DFT results

ordered W0.5Mo0.5N (P3m1), under -1.6% of biaxial strain in the (0001) plane by revPBE → density of states within about 0.4 eV of the Fermi level 0.382 states/eV per atom
Co7Ge6Sc4 (Im-3m), Si-for-Ge substitution (Si_Ge), 16.7% Si by DFT-PBEsol → density of states within about 0.4 eV of the Fermi level 0.612 states/eV per atom
CsCl-type CdSr by PBE+D3 → density of states within about 0.4 eV of the Fermi level 0.726 states/eV per atom
L12 Pt3Sc by DFT-PBEsol → density of states within about 0.4 eV of the Fermi level 0.599 states/eV per atom
InGa (Pm-3m), Zn substituting for Ga, 1 in 16 by DFT-r2SCAN (remark: doubtful) → density of states within about 0.4 eV of the Fermi level 0.441 states/eV per atom
Mo2Zr (I41/amd), neutral vacancy on the Zr sublattice (V_Zr), under -0.8% of biaxial strain in the (001) plane, 24-atom cell by DFT-PBEsol → density of states within about 0.4 eV of the Fermi level 0.858 states/eV per atom
TiN (titanium nitride), C-for-N substitution (C_N), 1 in 16 by PBE+U → density of states within about 0.4 eV of the Fermi level 0.380 states/eV per atom
Cu4MgSn (F-43m), In-for-Mg substitution (In_Mg), 1 in 4 by PBEsol+SOC → density of states within about 0.4 eV of the Fermi level 0.184 states/eV per atom
Cl3CsSc (Pm-3m) by SCAN → density of states within about 0.4 eV of the Fermi level 0.531 states/eV per atom
Ga3Pt2 (P-3m1) by DFT-PBEsol → density of states within about 0.4 eV of the Fermi level 0.224 states/eV per atom
rock-salt hafnium nitride (Fm-3m), O-for-N substitution (O_N), 1 in 16 by r2SCAN+SOC → density of states within about 0.4 eV of the Fermi level 0.291 states/eV per atom
LaMn2Si2 (I4/mmm), under -1.5% of biaxial strain in the (001) plane by DFT-PBE → density of states within about 0.4 eV of the Fermi level 0.649 states/eV per atom, spin polarisation near the Fermi level -7.57 %, largest spin moment on one atom 1.829 μB; vs measured: unstrained LaMn2Si2 (I4/mmm): ordered moment = 2.74 μB (for Mn, 4.2 K, neutron powder diffraction)
Al3Rh (Pm-3m), neutral vacancy on the Al sublattice (V_Al), 32-atom cell by DFT-PBE → density of states within about 0.4 eV of the Fermi level 0.296 states/eV per atom
CuTa (R-3m), neutral vacancy on the Ta sublattice (V_Ta), 32-atom cell by DFT-PBE → density of states within about 0.4 eV of the Fermi level 0.775 states/eV per atom
δ-Al3Ni2 by DFT-PBE → density of states within about 0.4 eV of the Fermi level 0.298 states/eV per atom
marcasite iron ditelluride by DFT-PBEsol → density of states within about 0.4 eV of the Fermi level 0.280 states/eV per atom